Computed values

compound & space group & system & method & remark & calculated energy gap [eV] & experimental value \\
\hline
(11-20) ordered ZnS0.5Te0.5 surface & P3m1 & 6.1 Å film & HSE06@PBE & - & 2.96 & bulk ZnS0.5Te0.5 (alloy): band gap 2.36 eV \\
calcium zinc nitride (Ca2ZnN2) & I4/mmm & - & PW91 & - & 0.75 & band gap 1.6 eV (crystalline Ca2ZnN2, powder) \\
scandium gold germanide (ScAuGe) & P63mc & - & r2SCAN & - & 0.00 & - \\
(010) BiSbSTe2 surface & C2/m & 4.2 Å film & LDA & - & 1.26 & - \\
cadmium vanadium oxide (Cd2V2O7) & C2/m & (110)-oriented surface, 16.6 Å film & PBE0 & - & 4.80 & - \\
4H-SnS2 & - & 2D form, 2 layers & HSE06@PBE & - & 2.21 & bulk SnS2 (4-layer polytype, P63mc): band gap 2.22 eV (optical absorption) \\
chromium tantalum oxide (CrTaO4) & I-4m2 & - & PBE & doubtful & 0.19 & CrTaO4 (alloy, P42/mnm): band gap 2.82 eV (UV-vis diffuse reflectance) \\
titanium tantalum niobium carbide (Ti3Ta2NbC6) & C2/m & (100)-oriented surface, 4.7 Å film & PBEsol & - & 0.00 & - \\